{"formula": "LaCo9Zn2", "sg": "R-3m", "xc": "PBE", "unit-cell edge length a [angstrom]": 4.899, "c-axis lattice parameter [angstrom]": 23.23}
{"formula": "MgCo₆Ge₆", "sg": "P6/mmm, #191", "xc": "r²SCAN", "unit-cell edge length a [angstrom]": 5.018, "c-axis lattice parameter [angstrom]": 7.608, "D_calc [g/cm3]": 8.143, "mean nearest-neighbour distance [angstrom]": 2.417, "observed": "a = 5.071, c = 7.745 Å (diffraction)"}
{"formula": "KGdSn2O6", "sg": "P4/mmm", "xc": "PBEsol", "unit-cell edge length a [angstrom]": 4.019, "c-axis lattice parameter [angstrom]": 8.121, "D_calc [g/cm3]": 6.706, "mean nearest-neighbour distance [angstrom]": 2.172}
{"formula": "calcium metavanadate", "sg": "C2/m, #12", "case": "at p = 1.5 GPa", "xc": "PBE", "unit-cell edge length a [angstrom]": 10.11, "b [angstrom]": 3.652, "c-axis lattice parameter [angstrom]": 7.189, "D_calc [g/cm3]": 3.067, "mean nearest-neighbour distance [angstrom]": 1.788, "minimum first-shell distance around Ca [angstrom]": 2.330, "observed": "CaV2O6 (C2/m): a = 10.049, b = 3.671, c = 7.033 Å (powder XRD, on the paper's own axes)"}
{"formula": "ordered Mg₀.₅Zn₀.₅O", "sg": "P-4m2, #115", "xc": "PBEsol", "unit-cell edge length a [angstrom]": 3.252, "c-axis lattice parameter [angstrom]": 4.482, "D_calc [g/cm3]": 4.264, "mean nearest-neighbour distance [angstrom]": 1.971, "minimum first-shell distance around O [angstrom]": 1.967, "largest O–ligand distance in the first coordination shell [angstrom]": 1.982}
{"formula": "GaAl₂BN₄", "sg": "P3m1, #156", "xc": "PBEsol", "unit-cell edge length a [angstrom]": 3.014, "c-axis lattice parameter [angstrom]": 9.763, "D_calc [g/cm3]": 4.119, "mean nearest-neighbour distance [angstrom]": 1.772, "minimum first-shell distance around Ga [angstrom]": 1.893, "largest Ga–ligand distance in the first coordination shell [angstrom]": 1.934}
{"formula": "TiNiCuZn", "sg": "P4mm, #99", "xc": "PBE", "unit-cell edge length a [angstrom]": 3.046, "c-axis lattice parameter [angstrom]": 5.810, "D_calc [g/cm3]": 7.253, "mean nearest-neighbour distance [angstrom]": 2.539}
{"formula": "Hf₂VN₃", "sg": "P-3m1, #164", "xc": "r²SCAN", "unit-cell edge length a [angstrom]": 3.146, "c-axis lattice parameter [angstrom]": 14.91, "D_calc [g/cm3]": 11.69, "mean nearest-neighbour distance [angstrom]": 2.175, "minimum first-shell distance around V [angstrom]": 2.044, "largest V–ligand distance in the first coordination shell [angstrom]": 2.255}
{"formula": "Bi₄NI", "sg": "P3m1, #156", "xc": "rev-vdW-DF2", "unit-cell edge length a [angstrom]": 3.945, "c-axis lattice parameter [angstrom]": 25.58, "D_calc [g/cm3]": 9.410, "mean nearest-neighbour distance [angstrom]": 2.898}
{"formula": "In₃GaAl₂N₆", "sg": "Cm, #8", "case": "(001) biaxial strain, ε = +1.2%", "xc": "PBEsol", "unit-cell edge length a [angstrom]": 12.38, "b [angstrom]": 3.357, "c-axis lattice parameter [angstrom]": 7.870, "D_calc [g/cm3]": 5.802, "mean nearest-neighbour distance [angstrom]": 1.989, "minimum first-shell distance around In [angstrom]": 2.092}
{"formula": "hafnium silicate", "sg": "I4₁md, #109", "case": "at p = 5 GPa", "xc": "r²SCAN", "unit-cell edge length a [angstrom]": 6.328, "c-axis lattice parameter [angstrom]": 5.941, "D_calc [g/cm3]": 7.553, "mean nearest-neighbour distance [angstrom]": 1.795, "minimum first-shell distance around Si [angstrom]": 1.719, "largest Si–ligand distance in the first coordination shell [angstrom]": 1.951, "observed": "HfSiO4 (hafnon, zircon type, I41/amd) at ambient pressure: density = 7 g/cm³"}
{"formula": "PdPt₃SiGe₃", "sg": "Pm, #6", "case": "(010) biaxial strain, ε = +1.6%", "xc": "PBEsol", "unit-cell edge length a [angstrom]": 5.784, "b [angstrom]": 3.572, "c-axis lattice parameter [angstrom]": 6.193, "D_calc [g/cm3]": 12.17, "mean nearest-neighbour distance [angstrom]": 2.482, "minimum first-shell distance around Pd [angstrom]": 2.494}
{"formula": "potassium arsenite", "sg": "Pbcm, #57", "case": "(100) biaxial strain, ε = +2%", "xc": "PBEsol", "unit-cell edge length a [angstrom]": 7.106, "b [angstrom]": 7.536, "c-axis lattice parameter [angstrom]": 5.526, "D_calc [g/cm3]": 3.277, "mean nearest-neighbour distance [angstrom]": 1.994, "minimum first-shell distance around As [angstrom]": 1.712, "observed": "KAsO2 (Pbcm): a = 7.151, b = 7.48, c = 5.392 Å (crystal structure determination, on the paper's own axes)"}
{"formula": "brucite MgH2O2", "sg": "P-3m1", "xc": "PBE+D3(BJ)", "unit-cell edge length a [angstrom]": 3.149, "c-axis lattice parameter [angstrom]": 4.590, "D_calc [g/cm3]": 2.457, "mean nearest-neighbour distance [angstrom]": 1.196, "minimum first-shell distance around Mg [angstrom]": 2.095, "largest Mg–ligand distance in the first coordination shell [angstrom]": 2.095, "observed": "a = 3.142, c = 4.766 Å (diffraction), density = 2.36 g/cm³ (hexagonal, 298 K)"}
{"formula": "GeSi₂O₆", "sg": "C2, #5", "xc": "r²SCAN", "unit-cell edge length a [angstrom]": 8.651, "b [angstrom]": 4.903, "c-axis lattice parameter [angstrom]": 5.495, "D_calc [g/cm3]": 3.203, "mean nearest-neighbour distance [angstrom]": 1.631, "interaxial angle β in the conventional cell [°]": 90.57}
{"formula": "ordered SnS₁.₅Se₀.₅", "sg": "Ima2, #46", "case": "(001) biaxial strain, ε = +1%", "xc": "PBE", "unit-cell edge length a [angstrom]": 7.682, "b [angstrom]": 10.75, "c-axis lattice parameter [angstrom]": 7.442, "D_calc [g/cm3]": 4.460, "mean nearest-neighbour distance [angstrom]": 2.626, "minimum first-shell distance around Sn [angstrom]": 2.597}
{"formula": "Re₃C", "sg": "Cmcm, #63", "case": "at p = 6 GPa", "xc": "PBE", "unit-cell edge length a [angstrom]": 2.793, "b [angstrom]": 9.256, "c-axis lattice parameter [angstrom]": 7.593, "D_calc [g/cm3]": 19.31, "mean nearest-neighbour distance [angstrom]": 2.155}
{"formula": "matlockite-type bismuth oxychloride", "case": "+4.5% [110] uniaxial strain", "xc": "PBE+D3(BJ)", "unit-cell edge length a [angstrom]": 3.988, "c-axis lattice parameter [angstrom]": 7.139, "D_calc [g/cm3]": 7.625, "mean nearest-neighbour distance [angstrom]": 2.580, "minimum first-shell distance around O [angstrom]": 2.349, "largest O–ligand distance in the first coordination shell [angstrom]": 2.349, "observed": "unstrained BiOCl (P4/nmm): a = 3.887, c = 7.354 Å (single crystal, single-crystal X-ray diffraction); unstrained BiOCl (tetragonal, P4/nmm): density = 7.72 g/cm³ (298 K)"}
{"formula": "sodium hydroxide", "sg": "Pbcm, #57", "case": "(010) biaxial strain, ε = -0.75%", "xc": "PBEsol", "unit-cell edge length a [angstrom]": 3.068, "b [angstrom]": 6.052, "c-axis lattice parameter [angstrom]": 6.157, "D_calc [g/cm3]": 2.324, "mean nearest-neighbour distance [angstrom]": 1.441, "minimum first-shell distance around H [angstrom]": 0.988, "observed": "unstrained NaOH (Cmcm): density = 2.03 g/cm³"}
{"formula": "ordered InSb₀.₇₅P₀.₂₅", "sg": "P-43m, #215", "xc": "LDA", "unit-cell edge length a [angstrom]": 6.293, "D_calc [g/cm3]": 5.700, "mean nearest-neighbour distance [angstrom]": 2.655, "minimum first-shell distance around Sb [angstrom]": 2.776, "largest Sb–ligand distance in the first coordination shell [angstrom]": 2.776}
{"formula": "AuCuGe₂", "sg": "P-3m1, #164", "xc": "PBE", "unit-cell edge length a [angstrom]": 3.966, "c-axis lattice parameter [angstrom]": 5.267, "D_calc [g/cm3]": 9.392, "mean nearest-neighbour distance [angstrom]": 2.579, "minimum first-shell distance around Ge [angstrom]": 2.561, "largest Ge–ligand distance in the first coordination shell [angstrom]": 2.730}
{"formula": "Hf₃VCN₃", "sg": "I4mm, #107", "case": "(001) biaxial strain, ε = -0.5%", "xc": "PBE", "remark": "doubtful", "unit-cell edge length a [angstrom]": 4.465, "c-axis lattice parameter [angstrom]": 9.018, "D_calc [g/cm3]": 11.83, "mean nearest-neighbour distance [angstrom]": 2.189, "minimum first-shell distance around V [angstrom]": 2.076, "largest V–ligand distance in the first coordination shell [angstrom]": 2.456}
{"formula": "Ru2Ni", "sg": "C2/m", "case": "-1.5% biaxial strain in the (001) plane", "xc": "PBEsol", "unit-cell edge length a [angstrom]": 9.338, "b [angstrom]": 2.622, "c-axis lattice parameter [angstrom]": 6.199, "D_calc [g/cm3]": 11.77, "mean nearest-neighbour distance [angstrom]": 2.529, "minimum first-shell distance around Ru [angstrom]": 2.531}
{"formula": "Ge₅Sn", "sg": "I-4m2, #119", "case": "+1.5% [001] uniaxial strain", "xc": "PBEsol", "unit-cell edge length a [angstrom]": 4.102, "c-axis lattice parameter [angstrom]": 17.79, "D_calc [g/cm3]": 5.348, "mean nearest-neighbour distance [angstrom]": 2.510, "minimum first-shell distance around Sn [angstrom]": 2.613, "largest Sn–ligand distance in the first coordination shell [angstrom]": 2.613}
{"formula": "Hf₂Ti₃VN₆", "sg": "Cm, #8", "case": "+1% [001] uniaxial strain", "xc": "PBEsol", "unit-cell edge length a [angstrom]": 13.28, "b [angstrom]": 3.037, "c-axis lattice parameter [angstrom]": 6.138, "D_calc [g/cm3]": 8.767, "mean nearest-neighbour distance [angstrom]": 2.085, "minimum first-shell distance around Hf [angstrom]": 2.093}
{"formula": "GeBi₂S₂Te₂", "sg": "R3m, #160", "xc": "rVV10", "unit-cell edge length a [angstrom]": 4.203, "c-axis lattice parameter [angstrom]": 39.81, "D_calc [g/cm3]": 6.624, "mean nearest-neighbour distance [angstrom]": 2.893, "minimum first-shell distance around Te [angstrom]": 3.129, "largest Te–ligand distance in the first coordination shell [angstrom]": 3.210}
{"formula": "ordered Mg₀.₂Cd₀.₄Zn₀.₄S", "sg": "R3m, #160", "case": "at p = 4 GPa", "xc": "PBE", "unit-cell edge length a [angstrom]": 3.926, "c-axis lattice parameter [angstrom]": 48.74, "D_calc [g/cm3]": 4.136, "mean nearest-neighbour distance [angstrom]": 2.376, "minimum first-shell distance around S [angstrom]": 2.307, "largest S–ligand distance in the first coordination shell [angstrom]": 2.503}
{"formula": "Co₂VMoO₈", "sg": "C2/m, #12", "xc": "PBE+U", "unit-cell edge length a [angstrom]": 9.490, "b [angstrom]": 8.793, "c-axis lattice parameter [angstrom]": 7.733, "interaxial angle β in the conventional cell [°]": 113.5}
{"formula": "HfTiN", "sg": "Cmmm, #65", "case": "+2.4% [010] uniaxial strain", "xc": "PBEsol", "unit-cell edge length a [angstrom]": 6.923, "b [angstrom]": 7.651, "c-axis lattice parameter [angstrom]": 3.103, "D_calc [g/cm3]": 9.714, "mean nearest-neighbour distance [angstrom]": 2.126, "minimum first-shell distance around Ti [angstrom]": 2.072}
{"formula": "Y₂InN₃", "sg": "P-3m1, #164", "case": "at p = 10 GPa", "xc": "PBEsol", "unit-cell edge length a [angstrom]": 3.361, "c-axis lattice parameter [angstrom]": 7.964, "D_calc [g/cm3]": 7.131, "mean nearest-neighbour distance [angstrom]": 2.342, "minimum first-shell distance around In [angstrom]": 2.331, "largest In–ligand distance in the first coordination shell [angstrom]": 2.331}
{"formula": "Li₂PtC₂", "sg": "P-3m1, #164", "case": "+1% [11-20] uniaxial strain", "xc": "r²SCAN", "remark": "doubtful", "unit-cell edge length a [angstrom]": 3.831}
{"formula": "ordered Cd₀.₂₅Zn₀.₇₅S₀.₆₂₅Se₀.₃₇₅", "sg": "P3m1, #156", "case": "(11-20) biaxial strain, ε = +1%", "xc": "PBEsol", "unit-cell edge length a [angstrom]": 3.948, "c-axis lattice parameter [angstrom]": 26.27, "D_calc [g/cm3]": 4.798, "mean nearest-neighbour distance [angstrom]": 2.387, "minimum first-shell distance around Se [angstrom]": 2.433, "largest Se–ligand distance in the first coordination shell [angstrom]": 2.623}